ZnGa2GeN4 in #31 by hybrid DFT (HSE06) => calculated min. direct gap 3.24 eV; vs lab value: ZnGa2GeN4 (alloy, P63mc): band gap = 3.02 eV
PaVO5 (protactinium vanadium oxide) in #28, temperature: 300, grain: 50 by hybrid DFT (HSE06) => component of the lattice thermal conductivity tensor along c at room temperature (DFT-HSE06, BTE) 9.29 W/mK, proportion of κ_lat remaining with grain-boundary scattering in 50 nm grains at room temperature (HSE06 hybrid functional) 64.1 %
GeSiTe3 in #148, temperature: 300 by r²SCAN+rVV10 => κL along the highest-κ direction at room temperature (r2SCAN, BTE) 1.07 W/mK, mean κ_lat at room temperature with no phonon–isotope scattering (r2SCAN phonon BTE) 0.88 W/mK, four-phonon (4ph) share of scattering among the phonons responsible for heat transport at room temperature from the Peierls–Boltzmann equation in r2SCAN 17.0 %, r2SCAN BTE mean free path Λ50 at 50% thermal conductivity accumulation at room temperature 15.3 nm, κ_lat along the a axis at room temperature from the phonon Boltzmann equation in r2SCAN 1.07 W/mK, b-axis lattice thermal conductivity at room temperature from the Boltzmann transport equation with r2SCAN 1.07 W/mK
YWB4 in Pbam by DFT (r2SCAN) => formation energy from the elements -0.64 eV per atom
ZrSiO4 (zirconium orthosilicate) in #141 by DD-r²SCANH with spin-orbit coupling => calculated energy gap 7.71 eV; vs lab value: band gap = 6.5 eV (body-centred tetragonal, approximate experimental value)
Ba4ZrO6 (barium zirconium oxide) in #167 by hybrid DFT (HSE06) => calculated min. direct gap 4.59 eV
InMoO3 (indium molybdenum oxide) in #2 by r²SCAN+U => frequency shift per unit pressure of the highest Gamma-point phonon 7.20 cm⁻¹ per GPa, mode Grüneisen parameter of the highest-frequency zone-center phonon 1.30, dω/dP of the highest Raman-active mode 7.20 cm⁻¹ per GPa, bulk modulus under hydrostatic pressure 124 GPa, maximum phonon frequency ω_max at the Gamma point (no NAC) 688 cm⁻¹
Fe7Rh intermetallic in #229, (211)-oriented surface by DFT (r2SCAN) => surface energy γ 2.54 J/m^2